Ba2TiSnO6 (space group No. 123) by PBEsol -> volume 13.3 Å^3/atom
LaInS2 (space group No. 166) by LDA -> volume 26.7 Å^3/atom
W4AlGeC2 (space group No. 187) by PET-OMat-S (machine-learned potential) -> volume 13.5 Å^3/atom
Ca2GeS3 (space group No. 15) by r2SCAN -> volume 22.6 Å^3/atom
Mn4FeRu3Ni4Al4 (space group No. 215) by r2SCAN -> volume 12.4 Å^3/atom
Sc4GeSe3 (space group No. 13) by SevenNet-0 (machine-learned potential) -> volume 21.0 Å^3/atom
C4H6N2Te2Ge (space group Pmmn), at 1 GPa by r2SCAN+D3(BJ) -> volume 14.8 Å^3/atom
Sr2Bi2O2Se3 (space group No. 12) by r2SCAN -> volume 24.8 Å^3/atom [measured: Sr2Bi2O2Se3 (P21/c): volume 24.33 Å³/atom (295 K, diffraction)]
Y3ScGeBiS2 (space group Pm) by PBEsol -> volume 23.0 Å^3/atom
scandium(III) oxide (Sc2O3) (space group No. 167) by PBEsol -> volume 11.6 Å^3/atom [measured: Sc2O3 (Ia-3): volume 11.96 Å³/atom (diffraction)]
UNiSb (space group No. 194) by PBEsol (remark: doubtful: this method may have relaxed the cell to another structure than the given one) -> volume 18.2 Å^3/atom
CoPt3 (space group Pm-3m), +1.5% uniaxial strain along [110] by BEEF-vdW -> volume 15.0 Å^3/atom [measured: unstrained CoPt3 (Pm-3m): volume 14.06 Å³/atom (diffraction)]
Ga6AsP5 (space group No. 21), ε_[010] = -0.8%, uniaxial by PBEsol -> volume 20.4 Å^3/atom
C4H8I4Sn (space group P-421c), at 3 GPa by CHGNet 0.3.0+D3(BJ) (machine-learned potential) -> volume 15.3 Å^3/atom [measured: C4H8I4Sn (P-421c) at ambient pressure: volume 19.25 Å³/atom (298 K, diffraction)]
Sn4GeTe5 (space group No. 166) by r2SCAN0 -> volume 30.8 Å^3/atom
W3S2Te4 (space group No. 156), at 4.5 gigapascals by PET-MAD-S 1.6+D3(BJ) (machine-learned potential) -> volume 21.2 Å^3/atom